HSE06@PBE predicts that ordered Hf0.5Zr0.5Se1.5S1.5 [Pm] has a calculated maximum bandgap in the neighbourhood of the Fermi energy of 0.930 eV and a calculated E_gap (HOMO-LUMO) of 0.930 eV. In the lab, AgF2 (Pbca) shows a volume of 13.59 Å³/atom (diffraction). PBE+D3(BJ) predicts that alpha-silver(II) fluoride has a cell volume per atom of 14 A^3/atom. PBE gives the (110) surface of Ti2MnCo [P4/mmm] (8.4 Å film) a surface energy of 2.4 J/m2. PBE predicts that ordered Zr0.5Ti0.5Si2(010) [Amm2] (3.6-Å-thick slab) has a work function of 4.3 eV. LDA predicts that a (001)-oriented slab of gadolinium nitride (~12 Å thick) has a cell parameter a of 3.456 Å, a nearest-neighbor distance averaged over all atoms of 2.353 Å and a thickness excluding van der Waals radii of 9.673 Å. PBEsol predicts that a potassium-on-barium substitution in Ba2ZrTaO6 [Cmmm] (1 out of 6) has a D(E) averaged from about 0.4 eV below to about 0.4 eV above E_F of 0.156 states/eV per atom. In the lab, AgGaSe2 (I-42d) shows a density of 5.7 g/cm³ (chalcopyrite, 298 K) and a = 5.985, c = 10.9 Å (chalcopyrite, 298 K). PBEsol predicts that chalcopyrite silver gallium selenide has a volumetric mass density of 5.696 g cm⁻³, a nearest-neighbor distance averaged over all atoms of 2.477 Å, a cell parameter a of 5.924 Å, a unit-cell parameter c of 11.15 Å and an average distance from Se to its 4 nearest neighbors of 2.518 Å. PBE+D3 gives Ga2AlNAs2(010) [Imm2] (7.7-Å-thick slab) an E_vac − E_VBM of 4.4 eV. PBEsol gives TiCrC2(10-10) [R-3m] (4.3-Å-thick slab) (remark: doubtful) a calculated band gap of 0.0 eV. PBEsol predicts that ordered BaZr0.5Ti0.5O3 [P4mm] (remark: doubtful: it includes the strain energy of another functional's geometry) has a formation energy from the elements of -3.3 eV/atom. In experiments on the (110) surface of GaP (F-43m), the electron affinity is 3.45 eV (single crystal, (110) face, cleaved surface, approximate preliminary value, photoemission). PBE gives the (110) surface of zinc-blende GaP [F-43m] (7.7 Å film) an EA of 4.1 eV. PBE gives InGaAlP3(11-20) [P3m1] (4.0-Å-thick slab) an EA of 3.7 eV. PBE gives NaAgO [F-43m] a calculated band gap of 0.0 eV. PBE predicts that Sn4C3Ge [P3m1] has a cell parameter a of 3.738 Å, a unit-cell parameter c of 12.75 Å, a volumetric mass density of 6.279 g cm⁻³, a nearest-neighbor distance averaged over all atoms of 2.267 Å and a minimum interatomic distance of 2.212 Å. PBEsol gives ordered Ta1.5Nb1.5P2N [P1] an average distance from N to its 6 nearest neighbors of 2.387 Å. rSCAN predicts that Sb substituting for Sn (3-fold site) in Ge2Si3C3Sn2 [P3m1] (1 in 6) (remark: doubtful: it includes the strain energy of another functional's geometry) has a substitution energy E_sub of 1.6 eV.